Calculated properties

TiVB4 (P6/mmm) / r²SCAN / cell volume per atom: 8.1 Å³/atom
BaSrSn2N4 (I-4), +1% uniaxial strain along [110] / vdW-DF-cx / cell volume per atom: 17.8 Å³/atom
CaPdF<sub>6</sub> (Fm-3m, no. 225) / GGA-PBEsol / cell volume per atom: 17.6 Å³/atom; vs experiment: CaPdF6 (R-3): volume = 14.18 Å³/atom (diffraction)
MoTa<sub>4</sub>NbC<sub>6</sub> (P3m1, no. 156) / GGA-PBEsol / cell volume per atom: 10.8 Å³/atom
HfSe<sub>2</sub>BrCl (P1, no. 1) / HSE06+D3(BJ) / cell volume per atom: 25.2 Å³/atom
CdIn4P4S (R3m) / r²SCAN / cell volume per atom: 25.7 Å³/atom
tetradymite-type Bi<sub>2</sub>Te<sub>2</sub>Se (R-3m, no. 166) / GFN1-xTB (tight binding) / cell volume per atom: 28.4 Å³/atom
AlZr (P4/nmm) / r²SCAN / cell volume per atom: 19.5 Å³/atom